DFT results

| Compound | Space group | System | Method | Remark | Result | experimental value |
|---|---|---|---|---|---|---|
| TiHfSi | No. 194 | ε_biax = -1.2% in the (0001) plane | DFT (LDA) | doubtful | density of states within about 0.2 eV of the Fermi energy 0.379 states/eV per atom | - |
| Ni3Si | No. 225 | - | DFT-PBEsol | doubtful | density of states within about 0.2 eV of the Fermi energy 0.651 states/eV per atom | - |
| L12 PdAu3 | - | under uniaxial strain of +1.5% in the [001] direction | WC | doubtful | density of states within about 0.2 eV of the Fermi energy 0.319 states/eV per atom | - |
| Zn3NCl3 | No. 221 | - | DFT-PBE | doubtful | density of states within about 0.2 eV of the Fermi energy 0.023 states/eV per atom | - |
| RuB2 | Pmmn | -2.4% uniaxial strain along [100], other dimensions held | DFT (LDA) | - | density of states within about 0.2 eV of the Fermi energy 0.200 states/eV per atom | - |
| PdAu2In3 | R3m | - | DFT-PBE | - | density of states within about 0.2 eV of the Fermi energy 0.413 states/eV per atom | - |
| PtAl2 | No. 139 | ε_biax = -3% in the (001) plane | DFT-r2SCAN | - | density of states within about 0.2 eV of the Fermi energy 0.211 states/eV per atom; ⟨v_F⟩ 9.768 10⁵ m/s; E(ε) − E(0) 27.23 meV per atom; direction-averaged in-plane stress σ_ip (positive for tension) -10.15 GPa | - |
| AuCuSn2 | P-3m1 | +1.5% uniaxial strain along [0001] | optB88-vdW | - | density of states within about 0.2 eV of the Fermi energy 0.346 states/eV per atom; ⟨v_F⟩ 11.03 10⁵ m/s; σ_uniaxial (tensile > 0) 1.359 GPa | - |
| PdNi3GeSi3 | No. 6 | - | DFT-PBEsol | - | density of states within about 0.2 eV of the Fermi energy 0.335 states/eV per atom | - |
| MnCu3 | No. 123 | - | DFT-PBE | not the ground state | density of states within about 0.2 eV of the Fermi energy 0.518 states/eV per atom; ⟨v_F⟩ 5.159 10⁵ m/s; spin polarization ratio near the Fermi energy -44.29 %; largest on-site spin moment 3.412 μB | - |
| Zn3TlPAs2 | No. 187 | ε_biax = +1% in the (0001) plane | WC | - | density of states within about 0.2 eV of the Fermi energy 0.530 states/eV per atom | - |
| Sr2NbTiO6 | No. 123 | ε_biax = -1.5% in the (001) plane, all other strains zero | AM05+U | - | density of states within about 0.2 eV of the Fermi energy 0.183 states/eV per atom | - |
| Co2Pt3PdSi3 | Amm2 | +1.5% uniaxial strain along [100] | DFT-PBEsol | - | density of states within about 0.2 eV of the Fermi energy 0.707 states/eV per atom; spin polarization ratio near the Fermi energy -69.10 %; largest on-site spin moment 1.035 μB; E(ε) − E(0) 0.680 meV per atom; σ_uniaxial (tensile > 0) 1.111 GPa | - |
| Sb | Pm-3m | at 1 GPa | DFT-PBEsol | doubtful | density of states within about 0.2 eV of the Fermi energy 0.494 states/eV per atom | - |
| InNaO | No. 123 | - | DFT-r2SCAN | - | density of states within about 0.2 eV of the Fermi energy 0.193 states/eV per atom; ⟨v_F⟩ 6.876 10⁵ m/s | - |
| ZrTi3Si3Ge | No. 6 | ε_biax = +3.6% in the (001) plane | rSCAN | - | density of states within about 0.2 eV of the Fermi energy 0.380 states/eV per atom | - |
| bcc Ta | - | - | DFT-PBE | - | density of states within about 0.2 eV of the Fermi energy 1.342 states/eV per atom; ⟨v_F⟩ 5.907 10⁵ m/s; Hill-averaged shear modulus G_H 68.97 GPa; VRH Young's modulus 185.1 GPa; elastic stiffness coefficient c11 267.9 GPa; elastic stiffness coefficient c12 158.4 GPa | shear modulus = 69 GPa (annealed), Young's modulus = 185.7 GPa (bcc, polycrystal, 298 K), C11 = 260.9 GPa (single crystal, 300 K), C12 = 158 GPa (bcc, single crystal) |
| ScGe2GaTe5 | No. 156 | keeping the ScGe2SbTe5 lattice | rev-vdW-DF2 | - | density of states within about 0.2 eV of the Fermi energy 0.398 states/eV per atom | - |
| MnSnSe3 | No. 146 | under uniaxial strain of -1% in the [0001] direction | DFT-PBE | - | density of states within about 0.2 eV of the Fermi energy 0.414 states/eV per atom; spin polarization ratio near the Fermi energy 12.31 %; largest on-site spin moment 3.973 μB; E(ε) − E(0) 0.393 meV per atom; σ_uniaxial (tensile > 0) -0.366 GPa | - |
| VTiGeSi3 | No. 5 | - | DFT-PBE | - | density of states within about 0.2 eV of the Fermi energy 0.350 states/eV per atom | - |
| Sc2PCl3 | No. 123 | under uniaxial strain of +3% in the [110] direction | PW91 | - | density of states within about 0.2 eV of the Fermi energy 0.371 states/eV per atom; E(ε) − E(0) 6.234 meV per atom; σ_uniaxial (tensile > 0) 2.801 GPa | - |
| SrLaNi2S6 | No. 225 | - | DFT-r2SCAN | - | density of states within about 0.2 eV of the Fermi energy 0.594 states/eV per atom | - |
| YAgSi | P-62m | - | DFT-PBE | doubtful | density of states within about 0.2 eV of the Fermi energy 0.157 states/eV per atom | - |
| Pb3Ge2Sn | No. 156 | - | DFT-PBEsol | - | density of states within about 0.2 eV of the Fermi energy 0.211 states/eV per atom | - |
| InGa2AlSe6 | No. 146 | ε_biax = +1.6% in the (0001) plane, all other strains zero | optB88-vdW | doubtful | density of states within about 0.2 eV of the Fermi energy 0.018 states/eV per atom | - |
| TiTaCAl | R3m | on the lattice of TiTaCSi | DFT-PBE | - | density of states within about 0.2 eV of the Fermi energy 0.357 states/eV per atom; ⟨v_F⟩ 3.720 10⁵ m/s | - |
| TaWSSe3 | No. 156 | - | DFT (LDA) | - | density of states within about 0.2 eV of the Fermi energy 0.448 states/eV per atom | - |
| NbW2Mo | No. 6 | uniaxially strained by +1.5% along [100], zero transverse strain | DFT-PBE | - | density of states within about 0.2 eV of the Fermi energy 0.426 states/eV per atom; ⟨v_F⟩ 7.326 10⁵ m/s; E(ε) − E(0) 3.873 meV per atom; σ_uniaxial (tensile > 0) 5.393 GPa | - |
| Ba2CeWS6 | No. 123 | - | DFT (LDA) | doubtful | density of states within about 0.2 eV of the Fermi energy 0.479 states/eV per atom | - |
| half-Heusler DyPtBi | - | ε_biax = -1% in the (001) plane | AM05+U | doubtful: the cells may be in different spin or electronic states, so their differences needn't come from the stated change | density of states within about 0.2 eV of the Fermi energy 1.710 states/eV per atom; ⟨v_F⟩ 1.120 10⁵ m/s; spin polarization ratio near the Fermi energy -82.23 %; largest on-site spin moment 4.581 μB | - |
| TaW2Mo2C5 | P3m1 | at 1.5 GPa | DFT-r2SCAN | - | density of states within about 0.2 eV of the Fermi energy 0.262 states/eV per atom | - |
| Ba2FeNbO6 | P4/mmm | -1% biaxial strain in the (001) plane | DFT-PBEsol | - | density of states within about 0.2 eV of the Fermi energy 0.244 states/eV per atom; spin polarization ratio near the Fermi energy -46.28 %; largest on-site spin moment 3.281 μB; E(ε) − E(0) 2.806 meV per atom; direction-averaged in-plane stress σ_ip (positive for tension) -3.201 GPa | - |